DFT results

Calculations on SrCaMgAs2 (space group Cmc21) with r²SCAN+rVV10 yield a theoretical band gap Eg of 1.3 eV.
Calculations on Ca2Ti3O8 (space group C2/m) with HSE06 yield a theoretical band gap Eg of 4.4 eV.
With HSE06, we obtain for Ba3V2O7 (space group I4/mmm) a theoretical band gap Eg of 1.2 eV.
With r²SCAN+rVV10, we obtain for CaCd2O3 (space group Imm2) a theoretical band gap Eg of 1.3 eV.
With HSE06, we obtain for Li5TlCl8 (space group Cmmm) a theoretical band gap Eg of 3.6 eV.
With HSE06, we obtain for scheelite-type CaZnF4 a theoretical band gap Eg of 7.8 eV.
Calculations on Rb6Au2Se (space group Immm) with r²SCAN+rVV10 yield a theoretical band gap Eg of 0.0 eV.
With r²SCAN, we obtain for Cs2Ca2TeO6 (space group R-3) a theoretical band gap Eg of 3.3 eV.
With r²SCAN, we obtain for FeCo2Al4 (space group I4/mmm) a theoretical band gap Eg of 0.0 eV.
Measurements on Li2WO4 (R-3) find an optical gap of 3.5 eV (indirect-transition Tauc fit, Kubelka-Munk Tauc plot). Calculations on lithium tungstate(IV) with r²SCAN yield a theoretical band gap Eg of 4.2 eV.
With HSE06, we obtain for calcium iron hydride (space group Fm-3m) a theoretical band gap Eg of 3.9 eV.
With G0W0 with spin-orbit coupling, we obtain for Ag2ZnSiTe4 (space group I-4) a theoretical band gap Eg of 1.5 eV.
Experimentally, Li3TaO4 (alloy, Fm-3m) has a band gap of 4.65 eV. With HSE06, we obtain for lithium orthotantalate (space group P2/c) a theoretical band gap Eg of 6.3 eV.
Calculations on Ag2Ga2TeS3 (space group C2) with r²SCAN+rVV10 yield a theoretical band gap Eg of 1.4 eV.
Calculations on ScInTe3 (space group Cmc21) with HSE06 yield a theoretical band gap Eg of 1.3 eV.
With HSE06, we obtain for Ca3MgTe4 (space group R-3m) a theoretical band gap Eg of 2.4 eV.